DFT results

r2SCAN+U+rVV10 predicts that spinel MnFe2O4 [Fd-3m] has a ρ_calc of 4.97 g/cc and an energy above the convex hull of competing phases of -35 meV atom⁻¹. As measured, it has a density of 4.87 g/cm³ (spinel, X-ray density).

r2SCAN+DMFT at 600 K with a fixed double counting gives Co2Al [Pnma] (double counting: fixed, bands: r2scan, kelvin: 600) a proportion of states on the magnetic ions at the poorer edge of the DMFT band gap, defined as 0 if the gap is absent or set by a broad band of 0.00 %.

DFT (r2SCAN) gives PtBe2B2 [Pmmn] a ρ_calc of 8.78 g/cc, a cohesion energy of 5.19 eV/atom and a density of states at the Fermi level of 0.01 per eV per atom.

DFT (r2SCAN) gives BaLa5Ga3 [Amm2] a maximum on-site magnetic moment of 0.22 μ_B, a saturation magnetisation μ_0M_s of 0.08 T, a modulus of the electron spin polarization P(EF) of 75 % and an E(lowest non-FM order) − E(FM) of 8 meV per magnetic atom.

PBEsol+DMFT at 600 K with a fixed double counting, paramagnetic gives cubic FeRu [Pm3̄m] (double counting: fixed, bands: pbesol, kelvin: 600) an energy gap from paramagnetic DMFT of 0.0 eV, a max. long-lived local moment mz (DMFT, PM phase) of 2.41 μ_B and a max. local √⟨m_z²⟩ (DMFT) of 2.69 μ_B.

r2SCAN+U predicts that monoclinic CuF₅KOV [Cc] (remark: the magnetic order is undecided) has a maximum on-site magnetic moment of 0.76 μ_B, a saturation magnetisation μ_0M_s of 0.00 T and an E(lowest non-FM order) − E(FM) of -8 meV per magnetic atom.

DFT (r2SCAN) gives orthorhombic Co₃Fe₃Zn₂ [Amm2] a ρ_calc of 8.37 g/cc, a cohesion energy of 3.97 eV/atom and a density of states at the Fermi level of 0.404 per eV per atom.

DFT (r2SCAN) predicts that orthorhombic iron diarsenide [Pnnm] has an average volume per atom of 15 Å3/atom. Experimentally, it has a volume of 15.23 Å³/atom (diffraction).

DFT (r2SCAN) gives Sr2Cu3Co2N3 [Pc] a formation energy from the elements of -0.3 eV/atom.

G₀W₀@HSE06 with spin-orbit coupling gives cubic ordered Sn₀.₁₂₅Ge₀.₈₇₅ [P4̄3m] a signed inversion gap at the G0W0 level (negative when bands are inverted) of 0.11 eV, an energy margin of the topological classification (G0W0) of 0.11 eV and a lasting inversion energy E_inv at the G_0W_0 level of 0.11 eV.

DFT (r2SCAN) predicts that orthorhombic BaCo₂N₂Sn [Pmmm] has a total magnetic moment per atom of 0.0 μB/atom.

DFT (r2SCAN) gives orthorhombic Co₃VY [Pmmn] a ρ_calc of 6.87 g/cc, an energy above the convex hull of competing phases of 55 meV atom⁻¹, a cohesion energy of 4.68 eV/atom and a density of states at the Fermi level of 0.51 per eV per atom.

DFT (r2SCAN) gives monoclinic O₄SbY [P2/c] a shear modulus μ of 71 GPa and a tensile modulus of 178 GPa.

DFT (r2SCAN) predicts that triclinic InLaN₅Sc₃ [P1] has a formation energy from the elements of -1.5 eV/atom.

r2SCAN+U predicts that orthorhombic GeIn₂NiO₆ [Pna2₁] has an average volume per atom of 12 Å3/atom.

DFT (r2SCAN) gives Mg2Si5N8 [Cc] a K0 of 165 GPa.

DFT (r2SCAN) gives tetragonal BaCo₂O₄ [I4₁/a] a maximum on-site magnetic moment of 1.67 μ_B, a saturation magnetisation μ_0M_s of 0.00 T and an E(lowest non-FM order) − E(FM) of -23 meV per magnetic atom.

DFT (r2SCAN) predicts that tetragonal As₃Sc₃Sr [P4/mmm] has an average volume per atom of 25 Å3/atom.

r2SCAN+U predicts that monoclinic BiCaGaO₄ [P2₁/c] (non-spin-polarized) has a formation energy from the elements of -2.3 eV/atom.

r2SCAN+rVV10 gives Nb2Te5 [P2/m] a formation energy from the elements of -0.4 eV/atom.

DFT (r2SCAN) predicts that cubic molybdenum dinitride [Fd3̄m] has an average volume per atom of 25 Å3/atom.

r2SCAN+rVV10 predicts that NiGaSbS4 [Pmc21] has an average volume per atom of 22 Å3/atom.

r2SCAN+U gives the (101) surface of MnSbO(BO3) [Pnma] a valence band maximum below the vacuum level of 5.2 eV.

r2SCAN+rVV10 predicts that tetragonal BiCu₂InTe₄ [I4̄] has a ρ_calc of 6.32 g/cc, an energy above the convex hull of competing phases of 97 meV atom⁻¹ and a cohesion energy of 3.10 eV/atom.

DFT (r2SCAN) gives monoclinic BaIr₃La₅ [P2₁/m] a formation energy from the elements of -0.6 eV/atom.

DFT (r2SCAN) gives trigonal Cu₃Sr [P3̄] a total magnetic moment per atom of 0.0 μB/atom.

r2SCAN+rVV10 gives NiTi2Te5 [P-3m1] a formation energy from the elements of -0.6 eV/atom.

derived from the RPA on formation and cohesion (on r2SCAN's orbitals) predicts that monoclinic copper disulphide [C2/m] has a ΔEf per S atom (RPA) of -0.21 eV.

r2SCAN+rVV10 predicts that triclinic SbTe₃ [P1] has an average volume per atom of 34 Å3/atom.

rev-vdW-DF2 gives trigonal iron ditelluride [P3̄m1] an average volume per atom of 23 Å3/atom. In the lab, FeTe2 (Pnnm) shows a volume of 21.44 Å³/atom (diffraction).

r2SCAN+rVV10 gives CdSn2As2 [P21] a formation energy from the elements of -0.1 eV/atom.

r2SCAN+rVV10 predicts that monoclinic AlCsTe₂ [C2/c] has a ρ_calc of 4.31 g/cc, an energy above the convex hull of competing phases of -94 meV atom⁻¹ and a cohesion energy of 3.38 eV/atom.